{"formula": "Li3Sb", "sg": "Fm-3m, No. 225", "xc": "GGA-PBEsol", "remark": "without LO-TO splitting", "highest phonon wavenumber at q = 0 (without LO–TO splitting) [cm-1]": 344}
{"formula": "rock-salt CaSe", "case": "under 1 GPa pressure", "xc": "PET-OMAD-S (machine-learned potential)", "remark": "without LO-TO splitting", "highest phonon wavenumber at q = 0 (without LO–TO splitting) [cm-1]": 187, "lab value": "CaSe (Fm-3m) at ambient pressure: highest zone-centre phonon 168 cm⁻¹ (single crystal, infrared reflection)"}
{"formula": "ZrGeC2", "sg": "P3m1, No. 156", "xc": "PET-OMAD-S (machine-learned potential)", "remark": "without LO-TO splitting", "highest phonon wavenumber at q = 0 (without LO–TO splitting) [cm-1]": 670}
{"formula": "GaIn2As2Sb", "sg": "I-4m2, No. 119", "xc": "PET-OMat-S (machine-learned potential)", "remark": "without LO-TO splitting", "highest phonon wavenumber at q = 0 (without LO–TO splitting) [cm-1]": 218}
{"formula": "L12 Ag3In", "case": "under 5 GPa pressure", "xc": "PET-OMAD-S (machine-learned potential)", "remark": "without LO-TO splitting", "highest phonon wavenumber at q = 0 (without LO–TO splitting) [cm-1]": 178}
{"formula": "Li3Cu", "sg": "Pm-3m", "xc": "PET-OMat-S (machine-learned potential)", "remark": "without LO-TO splitting", "highest phonon wavenumber at q = 0 (without LO–TO splitting) [cm-1]": 418}
{"formula": "Ca2ZnN2", "sg": "I4/mmm, No. 139", "xc": "GGA-PBEsol", "remark": "without LO-TO splitting", "highest phonon wavenumber at q = 0 (without LO–TO splitting) [cm-1]": 682}
{"formula": "lonsdaleite Si", "case": "sheared by +0.75% between the [1-100] and [11-20] axes", "xc": "modified Tersoff (force field)", "remark": "without LO-TO splitting", "highest phonon wavenumber at q = 0 (without LO–TO splitting) [cm-1]": 616, "lab value": "unstrained Si (4-layer polytype, P63/mmc): highest zone-centre phonon 516 cm⁻¹ (powder, Raman at room temperature)"}
{"formula": "rock-salt LaSe", "sg": "Fm-3m, No. 225", "xc": "GGA-PBEsol", "remark": "without LO-TO splitting", "highest phonon wavenumber at q = 0 (without LO–TO splitting) [cm-1]": 188}
{"formula": "TlYS2", "sg": "R-3m, No. 166", "xc": "PET-OMAD-S (machine-learned potential)", "remark": "without LO-TO splitting", "highest phonon wavenumber at q = 0 (without LO–TO splitting) [cm-1]": 264}
{"formula": "ceria (CeO2)", "case": "ε_biax = +1.5% in the (001) plane", "xc": "GGA-PBEsol", "remark": "without LO-TO splitting", "highest phonon wavenumber at q = 0 (without LO–TO splitting) [cm-1]": 444, "lab value": "unstrained CeO2 (cubic fluorite, Fm-3m): highest zone-centre phonon 464 cm⁻¹ (ceramic, 300 K, Raman scattering)"}
{"formula": "CaNi2As2", "sg": "I4/mmm, No. 139", "xc": "GGA-PBEsol", "remark": "without LO-TO splitting", "highest phonon wavenumber at q = 0 (without LO–TO splitting) [cm-1]": 251}
{"formula": "beta-CoAl", "case": "+0.75% [110] uniaxial strain", "xc": "GGA-PBEsol", "remark": "without LO-TO splitting", "highest phonon wavenumber at q = 0 (without LO–TO splitting) [cm-1]": 343}
{"formula": "CsCl-type RuSi", "sg": "Pm-3m, No. 221", "case": "ε = +1.5% along [110], all other strain components zero", "xc": "GGA-PBEsol", "remark": "without LO-TO splitting", "highest phonon wavenumber at q = 0 (without LO–TO splitting) [cm-1]": 241}
{"formula": "Ga2AlPAs2", "sg": "I-4m2, No. 119", "xc": "PET-OMat-S (machine-learned potential)", "remark": "without LO-TO splitting", "highest phonon wavenumber at q = 0 (without LO–TO splitting) [cm-1]": 377}
{"formula": "BiScInN3", "sg": "I4mm", "xc": "PET-MAD-S 1.6 (machine-learned potential)", "remark": "without LO-TO splitting", "highest phonon wavenumber at q = 0 (without LO–TO splitting) [cm-1]": 546}
{"formula": "LaYO3", "sg": "P-6m2, No. 187", "xc": "PET-OMAD-S (machine-learned potential)", "remark": "without LO-TO splitting", "highest phonon wavenumber at q = 0 (without LO–TO splitting) [cm-1]": 594}
{"formula": "CsYTe2", "sg": "R-3m, No. 166", "xc": "LDA", "remark": "without LO-TO splitting", "highest phonon wavenumber at q = 0 (without LO–TO splitting) [cm-1]": 180}
{"formula": "LiGa3", "sg": "Pm-3m, No. 221", "xc": "PET-OMAD-S (machine-learned potential)", "remark": "without LO-TO splitting", "highest phonon wavenumber at q = 0 (without LO–TO splitting) [cm-1]": 329}
{"formula": "TaNbMo", "sg": "P3m1, No. 156", "xc": "r²SCAN", "remark": "without LO-TO splitting", "highest phonon wavenumber at q = 0 (without LO–TO splitting) [cm-1]": 208}
{"formula": "antifluorite K2O", "sg": "Fm-3m, No. 225", "xc": "PET-OMAD-S (machine-learned potential)", "remark": "without LO-TO splitting", "highest phonon wavenumber at q = 0 (without LO–TO splitting) [cm-1]": 196}
{"formula": "Ga2AlPSb2", "sg": "I-4m2, No. 119", "xc": "GGA-PBEsol", "remark": "without LO-TO splitting", "highest phonon wavenumber at q = 0 (without LO–TO splitting) [cm-1]": 352}
{"formula": "B2 MgY", "case": "+0.8% [110] uniaxial strain", "xc": "CHGNet 0.3.0 (machine-learned potential)", "remark": "without LO-TO splitting", "highest phonon wavenumber at q = 0 (without LO–TO splitting) [cm-1]": 164}
{"formula": "ScAl2N3", "sg": "P3m1, No. 156", "xc": "GGA-PBEsol", "remark": "without LO-TO splitting", "highest phonon wavenumber at q = 0 (without LO–TO splitting) [cm-1]": 765}